Simulation summary

When TiRuSi (Ima2) is measured, the volume is 14.16 Å³/atom (diffraction). According to HSE06, TiRuSi (Pnma) has a mean atomic volume of 14 Å3/atom.
At the r²SCAN level, cubic double perovskite TaAlSr2O6 ([110] axis strained uniaxially by +2%) shows a mean atomic volume of 12 Å3/atom.
According to vdW-DF3-opt1, ZnMg3S4 (P-43m, No. 215) has a mean atomic volume of 22 Å3/atom.
According to HSE06, PbRuO3 (Pnma) (at 6 GPa) (remark: doubtful) has a mean atomic volume of 12 Å3/atom.